TiSnS4 in I-4 by DFT-r2SCAN → enthalpy of formation -0.85 eV/atom
Fe2CaBa3O9 in P-3m1 by DFT-PBEsol → enthalpy of formation -2.22 eV/atom
AuLuSrS3 in Cmcm by r2SCAN+SOC → enthalpy of formation -1.75 eV/atom
Al4In2N3As3 in P3m1 by MACE-MPA-0 (machine-learned potential) → enthalpy of formation -0.34 eV/atom
Mg3P2 in P-3m1 by WC (remark: doubtful: it includes the strain energy of another functional's geometry) → enthalpy of formation -0.68 eV/atom [experiment: Mg3P2 (Ia-3): formation enthalpy = -464.6 kJ/mol (298 K, relative to white phosphorus)]
Li2BaGeSe2S2 in Fmm2 by DFT-HSE06 → enthalpy of formation -1.35 eV/atom
WPt3In2 in P4/mmm by LAK (remark: doubtful: it includes the strain energy of another functional's geometry) → enthalpy of formation -0.25 eV/atom
B33 PtHf in Cmcm by OFR2 (remark: doubtful: it includes the strain energy of another functional's geometry) → enthalpy of formation -1.18 eV/atom [experiment: formation enthalpy = -1.171 eV/atom (experimental value quoted from Gachon et al.)]
CsSiTe3 in P-1 by r2SCAN+D3(BJ) (remark: doubtful: it includes the strain energy of another functional's geometry) → enthalpy of formation -0.54 eV/atom
La6P2SeS3 in C2 by BEEF-vdW (remark: doubtful: it includes the strain energy of another functional's geometry) → enthalpy of formation -2.03 eV/atom
MgAl4 in I4/m by MACE-MPA-0 (machine-learned potential) → enthalpy of formation 0.02 eV/atom
Ti3WAu2 in P4/mmm by DFT-PBEsol → enthalpy of formation -0.32 eV/atom
W2BaK2O8 in R-3m by WC → enthalpy of formation -2.60 eV/atom
CaLiRbSe2 in I-4m2 by DFT-HSE06 → enthalpy of formation -1.55 eV/atom
Sb2O2Se in P2_1/m by r2SCAN+D4 → enthalpy of formation -0.92 eV/atom
TaTi2CN2 in Imm2 by DFT-r2SCAN → enthalpy of formation -1.49 eV/atom